MgCd2ZnS4 in P3m1, -1.2% uniaxial strain along [11-20] / HSE06@PBE / calculated minimum direct band gap 2.600 eV
Ge13Si3 in Cm, monoclinic / HSE06@PBE / calculated minimum direct band gap 0.698 eV
BaSrNI in R3m, rhombohedral / WC / calculated minimum direct band gap 1.498 eV
InGa5Se4S2 in Cm, monoclinic, under biaxial strain of +2.4% in the (100) plane / PBE+D3(BJ) / calculated minimum direct band gap 0.726 eV
tetragonal potassium hexabromostannate / DFT (PBEsol) / calculated minimum direct band gap 1.504 eV
wurtzite aluminum arsenide in P63mc, hexagonal / GW (G0W0 from LDA) / calculated minimum direct band gap 2.343 eV; vs measured: AlAs (F-43m): smallest direct gap 3.1 eV
CdZnSSe in Pmm2 / r²SCANh / calculated minimum direct band gap 1.957 eV; vs measured: Cd0.5Zn0.5S0.5Se0.5 (wurtzite, P63mc): band gap 2.43 eV (film, 300 K, optical transmission)
WSiO4 in P-421m, tetragonal / GW (G0W0 from PBE) / calculated minimum direct band gap 0.516 eV
In2Al3As5 in R3m, -4.5% biaxial strain in the (0001) plane / PBE+D3(BJ) / calculated minimum direct band gap 0.546 eV
HfSi3O8 in P2/m, monoclinic / r2SCAN meta-GGA / calculated minimum direct band gap 2.350 eV
bismuth(III) selenide in Pnma, orthorhombic / DFT-LDA / calculated minimum direct band gap 0.827 eV; vs measured: Bi2Se3 (quintuple-layer structure, R-3m): band gap 0.3 eV (ARPES)
zirconium titanate in Cmmm, orthorhombic / MS2 / calculated minimum direct band gap 2.677 eV; vs measured: ZrTiO4 (alloy, Pbcn): band gap 3.65 eV (diffuse reflectance at room temperature)
α-BiB3O6 in C2, +0.75% biaxial strain in the (100) plane / DFT (PBEsol) / calculated minimum direct band gap 4.144 eV
Cd2PI in P3m1, trigonal, -2.4% equibiaxial strain in (0001), other strain components zero / HSE06 hybrid DFT / calculated minimum direct band gap 0.662 eV
BST50 in Fm-3m, cubic / HSEsol / calculated minimum direct band gap 3.221 eV; vs measured: BaSrTi2O6 (alloy, Pm-3m): smallest direct gap 3.96 eV (film, optical transmittance)
GaIn3O6 in Cm, monoclinic / DFT (PBEsol) / calculated minimum direct band gap 0.887 eV
SnGeSi2O8 in C2, monoclinic / SCAN / calculated minimum direct band gap 3.828 eV
GeSi2O6 in C222, orthorhombic / HSE06@PBE / calculated minimum direct band gap 6.737 eV
2H-aluminum nitride / PBEsol0 / calculated minimum direct band gap 6.072 eV; vs measured: band gap 6.28 eV (hexagonal, 0 K)
MgCdPb2O4 in P4mm, tetragonal / HSE06 hybrid DFT / calculated minimum direct band gap 2.611 eV
Mo4Se3S5 in Cm, monoclinic, under biaxial strain of -3.6% in the (100) plane / GFN1-xTB (tight binding) (remark: doubtful: it relaxed to a cell whose proportions differ from the given one's by over 8%) / calculated minimum direct band gap 1.310 eV
h-BN in P63/mmc, at 1 GPa / HSE06@PBE / calculated minimum direct band gap 4.742 eV; vs measured: BN (hexagonal (layered), P63/mmc): smallest direct gap 6.42 eV (film, 300 K, photocurrent excitation spectroscopy)
CdSnO2 in P21/m, monoclinic, 6 GPa / PBE+D3(BJ) (remark: doubtful: the gap is so narrow that the bands may be crossed or inverted) / calculated minimum direct band gap 0.719 eV
HfTiZr2O8 in I-42m, tetragonal / GW (G0W0 from PBE) / calculated minimum direct band gap 5.461 eV